When C8H4As2 (P21/c) is calculated with rVV10, the cell volume per atom is 14.5 A^3/atom. When Ca2PbCl6 (calcium lead chloride) (P-31m) (under biaxial strain of -0.75% in the (0001) plane) is calculated with vdW-DF-cx, the cell volume per atom is 28.6 A^3/atom. When PbSiGe6 (I-4) (-1.5% biaxial strain in the (110) plane) is calculated with DFT (PBEsol), the cell volume per atom is 23.8 A^3/atom. When ordered GeSe0.8Te0.2 (I4/mmm) is calculated with PET-OMat-S (machine-learned potential), the cell volume per atom is 23.7 A^3/atom. When CuAgGa2Se4 (copper silver gallium selenide) (C2) is calculated with PET-OMAD-S (machine-learned potential), the cell volume per atom is 22.9 A^3/atom. When C16H11BrO (P21/c) (at a pressure of 1 GPa) is calculated with r²SCAN+rVV10, the cell volume per atom is 9.5 A^3/atom. In the lab, C16H11BrO (P21/c) at ambient pressure shows a volume of 10.64 Å³/atom (153 K, diffraction). We ran DFT (r2SCAN) on NbSrNO2 (P4/mmm) and found that its cell volume per atom is 13.2 A^3/atom. We ran DFT (PBEsol) on MnSnGe (manganese tin germanide) (I4mm) and found that its cell volume per atom is 17.2 A^3/atom. We ran DFT (LDA) on W2TiMoS8 (P3m1) and found that its cell volume per atom is 17.1 A^3/atom. We ran rVV10 on C14H14N4O4 (P-1) (under biaxial strain of +4.5% in the (100) plane) and found that its cell volume per atom is 9.6 A^3/atom. When unstrained C14H14N4O4 (P-1) is measured, the volume is 9.93 Å³/atom (298 K, diffraction). We ran PET-OMat-S (machine-learned potential) on HfIr6Ge6 (hafnium iridium germanide) (P6/mmm) and found that its cell volume per atom is 16.2 A^3/atom. When Al7PSb6 (I-4m2) (uniaxially strained by +1.5% along [100]) is calculated with N12, the cell volume per atom is 27.4 A^3/atom.